First-principles data

monoclinic indium tantalate, substitutional Si impurity at the O site (SiO) (next to 1 In and 2 Ta), substitution level 1/16 by DFT (PBEsol) → calculated max. energy gap near EF 1.480 eV, calculated energy gap between occupied and unoccupied states 0.979 eV
SrBi2O4 in C2/m by HSE06+D3(BJ) → calculated max. energy gap near EF 3.759 eV, calculated energy gap between occupied and unoccupied states 3.759 eV
Mg4Zn3O7 in R3, Ag substituting for Zn, 1 in 6 by PBEsol+SOC → calculated max. energy gap near EF 1.376 eV, calculated energy gap between occupied and unoccupied states 0.177 eV
ScInGaN3 in P3m1, substitutional Cd impurity at the Sc site (CdSc) (site 2 of 2), substitution level 1/6 by DFT (PBEsol) → calculated max. energy gap near EF 1.040 eV, calculated energy gap between occupied and unoccupied states 0.000 eV
CdSnZnO3 in P21/m, substitutional Li impurity at the Zn site (LiZn), substitution level 1/4 by HSE06+D3(BJ) → calculated max. energy gap near EF 1.154 eV, calculated energy gap between occupied and unoccupied states 0.000 eV
Y2C3N6 in R-3c, substitutional In impurity at the Y site (InY), substitution level 1/8 by B3LYP → calculated max. energy gap near EF 4.931 eV, calculated energy gap between occupied and unoccupied states 4.931 eV
KAcCl4 in P4/mmm, Ba substituting for K, 1 in 4 by DFT (PBEsol) → calculated max. energy gap near EF 4.610 eV, calculated energy gap between occupied and unoccupied states 0.000 eV
K2PbSeTe in P-1, Au substituting for Pb, 1 in 6 by DFT-LDA → calculated max. energy gap near EF 0.930 eV, calculated energy gap between occupied and unoccupied states 0.084 eV
Bi2O2Te in I4/mmm, Pb substituting for Bi, 1 in 10 by hybrid DFT (HSE06) → calculated max. energy gap near EF 0.388 eV, calculated energy gap between occupied and unoccupied states 0.000 eV
SrHfP2O8 in C2/m, substitutional As impurity at the P site (AsP), substitution level 1/6 by r2SCAN+D3(BJ) → calculated max. energy gap near EF 5.299 eV, calculated energy gap between occupied and unoccupied states 5.299 eV
RbYIn2I6 in R3, neutral I-site vacancy (VI) (2-fold site), 30 atoms per supercell by r2SCANh → calculated max. energy gap near EF 1.730 eV, calculated energy gap between occupied and unoccupied states 1.163 eV, total magnetization of the cell 1 μ_B, largest single-site spin moment (m_max) 0.134 μ_B
BiTaO4 in P-1, Pt substituting for Bi (site 2 of 2), 1 in 4 by hybrid DFT (HSE06) → calculated max. energy gap near EF 2.301 eV, calculated energy gap between occupied and unoccupied states 1.558 eV, total magnetization of the cell 1 μ_B, largest single-site spin moment (m_max) 0.480 μ_B; vs measured: undoped BiTaO4 (P-1): band gap 3.06 eV (powder, UV-vis diffuse reflectance)
NaCoNi2O6 in C2/m, substitutional N impurity at the O site (NO) (site 1 of 2), substitution level 1/30 by hybrid DFT (HSE06) → calculated max. energy gap near EF 2.106 eV, calculated energy gap between occupied and unoccupied states 2.106 eV, total magnetization of the cell 1 μ_B, largest single-site spin moment (m_max) 0.442 μ_B
CdHg2ZnTe4 in P-4m2 by HSE03 → calculated max. energy gap near EF 0.621 eV, calculated energy gap between occupied and unoccupied states 0.621 eV
copper metasilicate in Pmma, substitutional Fe impurity at the Si site (FeSi), substitution level 1/6 by rVV10 (remark: not the ground state) → calculated max. energy gap near EF 0.533 eV, calculated energy gap between occupied and unoccupied states 0.000 eV; vs measured: undoped CuSiO3 (dehydrated dioptase, R-3): band gap 3.52 eV (powder, 300 K, UV-VIS reflectance)
NaBa4CuC2O10 in I-42m, neutral C-site vacancy (VC), 36 atoms per supercell by MS-B86bl (remark: doubtful) → calculated max. energy gap near EF 1.493 eV
AgC4NH3I in P-1, substitutional Al impurity at the C site (AlC) (site 3 of 4), substitution level 1/16 by DSH (remark: doubtful) → calculated max. energy gap near EF 2.591 eV; vs measured: undoped AgC4NH3I (P-1): optical gap 2.92 eV (powder, diffuse reflectance)
CdHg2Zn3Se6 in Pmm2, neutral Cd-on-Hg antisite (CdHg) (site 1 of 2), 24 atoms per supercell by HISS → calculated max. energy gap near EF 1.663 eV, calculated energy gap between occupied and unoccupied states 1.663 eV
Cd5HgTe6 in P1, neutral Te vacancy (site 1 of 6), 24-atom cell by PBEsol+D3 → calculated max. energy gap near EF 0.748 eV, calculated energy gap between occupied and unoccupied states 0.748 eV
RbBeCl3 in C2/m, K substituting for Rb, 1 in 6 by MS-PBEl → calculated max. energy gap near EF 6.553 eV, calculated energy gap between occupied and unoccupied states 6.553 eV
Zr3S4Se2 in P-3m1, substitutional vanadium impurity at the Zr site (next to 6 S), 8.33% V doping by DD-r2SCANH → calculated max. energy gap near EF 0.684 eV, total magnetization of the cell 1 μ_B, largest single-site spin moment (m_max) 1.478 μ_B
cadmium chromium sulfide in I41/amd by DFT (PBEsol) → calculated max. energy gap near EF 0.205 eV, calculated energy gap between occupied and unoccupied states 0.205 eV; vs measured: CdCr2S4 (spinel, Fd-3m): optical gap 1.57 eV (absorption edge)
barium manganese tungstate in I4/mmm by PBE0 (remark: not the ground state; doubtful) → calculated max. energy gap near EF 2.654 eV
calcium orthovanadate in C2/m by DD-RSH-CAM → calculated max. energy gap near EF 7.001 eV, calculated energy gap between occupied and unoccupied states 7.001 eV; vs measured: Ca3V2O8 (R3c): band gap 3.55 eV (powder, UV-vis diffuse reflectance)
Mg3MnO4 in Cmmm, neutral Mg-site vacancy (VMg) (site 2 of 2), 32 atoms per supercell by WC → calculated max. energy gap near EF 0.615 eV, calculated energy gap between occupied and unoccupied states 0.321 eV
Ba3Mg2Cu2Sb4 in P-3m1, neutral Ba vacancy (9-fold site), 44-atom cell by hybrid DFT (HSE06) (remark: doubtful: the k-mesh, or the interpolation on it, may be too coarse) → calculated max. energy gap near EF 0.568 eV
sodium orthotitanate in P-1 by GW (G0W0@HSE06) → calculated max. energy gap near EF 5.933 eV, calculated energy gap between occupied and unoccupied states 5.933 eV
In3Ga4AlAs8 in Amm2, neutral H interstitial (H_i), 32 atoms per supercell by hybrid DFT (HSE06) → calculated max. energy gap near EF 0.678 eV, calculated energy gap between occupied and unoccupied states 0.000 eV
zinc-blende BeS in F-43m, Sn substituting for S, 1 in 16 by DFT (r2SCAN) → calculated max. energy gap near EF 1.497 eV, calculated energy gap between occupied and unoccupied states 0.000 eV; vs measured: undoped BeS (F-43m): band gap 5.5 eV
trirutile lithium hexafluorotitanate, substitutional O impurity at the F site (OF) (site 1 of 2), 8.33% O doping by evGW@r2SCAN → calculated max. energy gap near EF 6.636 eV, calculated energy gap between occupied and unoccupied states 6.636 eV
ZrCuGaS3 in Cmcm, neutral Cu-on-S antisite (CuS) (3-fold site), 36 atoms per supercell by EV93 → calculated max. energy gap near EF 0.397 eV, calculated energy gap between occupied and unoccupied states 0.000 eV
thortveitite-type scandium pyrogermanate by DD-r2SCANH → calculated max. energy gap near EF 7.777 eV, calculated energy gap between occupied and unoccupied states 7.777 eV